Calculated properties

Cd2GeSiAs4 (P1) was studied in r²SCAN (remark: doubtful: two programs disagree under PBEsol), where its V/N equals 25 A^3/atom.
Within MS2, tin carbide (P-4m2) is found to have a V/N of 17 A^3/atom.
OsAc2LiSe6 (Fm-3m) was studied in r²SCAN, where its V/N equals 24 A^3/atom.
Within HSE, antiperovskite Ca3SnO (Pm-3m) (at 2 GPa) is found to have a V/N of 22 A^3/atom. In experiments on Ca3SnO (Pm-3m) at ambient pressure, the volume is 22.59 Å³/atom (diffraction).
Within GGA-PBEsol, CoFe2LuC (P4/mmm) is found to have a V/N of 11 A^3/atom.
Within HSE, Al4Ti (I4/m) is found to have a V/N of 16 A^3/atom.
TaRh (P4/nmm) was studied in SCAN+rVV10, where its V/N equals 16 A^3/atom.
Ni3Mg2Ba (P4/mmm) was studied in HSE, where its V/N equals 18 A^3/atom.